hybrid DFT (HSE06) run on alpha-O7V2Zn2 in C2/c, -1% [001] uniaxial strain finished: volume = 13.4 Å³ per atom [observed: unstrained O7V2Zn2 (C2/m): volume = 12.71 Å³/atom (diffraction)]
EAM (force field) run on Mo4Ti3 in R-3m (remark: without LO-TO splitting) finished: top optical phonon = 288 cm⁻¹
DFT (r2SCAN) run on Nb2O6Sr in C2/m finished: volume = 14.7 Å³ per atom [observed: Nb2O6Sr (P21/c): volume = 13.18 Å³/atom (diffraction)]
rev-vdW-DF2 run on Li2N2Ti in P-3m1, -1.2% [1-100] uniaxial strain finished: energy relative to the unstrained cell = 1.530 meV/atom, uniaxial stress, positive in tension = -4.179 GPa
HISS+SOC run on IrNi in R-3m finished: density of states within about 0.2 eV of the Fermi level = 0.700 states/eV per atom, mean Fermi velocity = 5.704 10⁵ m/s
DFT (PBEsol) run on Ca2RuNi2 in Immm finished: resistivity at 300 K = 21.4 μΩ cm
DFT (PBEsol) run on CuV in Pm-3m finished: energy of formation = 0.29 eV per atom
hybrid DFT (HSE06) run on AuCu4Hf in F-43m, at a pressure of 4 GPa finished: volume = 13.6 Å³ per atom
rVV10 run on VClBr3 in Pmn21, at 3 GPa finished: volume = 26.8 Å³ per atom
DFT (r2SCAN) run on CsHS in P21/m (remark: without LO-TO splitting) finished: top optical phonon = 2662 cm⁻¹
DFT (LDA) run on Ge2Pb5C in Pmm2 finished: volume = 25.1 Å³ per atom
PET-MAD-S 1.6 (machine-learned potential) run on CdAgZn in P-6m2 finished: energy of formation = -0.01 eV per atom
SevenNet-0 (machine-learned potential) run on Ba2NO3Ta in Cmcm finished: volume = 16.8 Å³ per atom
DFT (LDA) run on Sr2CaSe3 in P-3m1 finished: hole mass (harmonic mean over directions) = 0.381 m_e, shear modulus (Hill average) = 32.79 GPa, Young's modulus (Hill average) = 81.33 GPa, elastic constant C11 = 92.80 GPa, elastic constant C12 = 26.99 GPa
DFT (r2SCAN) run on AgInPdSc in F-43m finished: calculated band gap = 0.00 eV
DFT (PBEsol) run on fluorite-type O2Sn (remark: doubtful: the gap is so narrow that the bands may be crossed or inverted) finished: calculated band gap = 0.11 eV [observed: O2Sn (phase not stated): band gap = 3.5 eV (approximate value, undoped n-type)]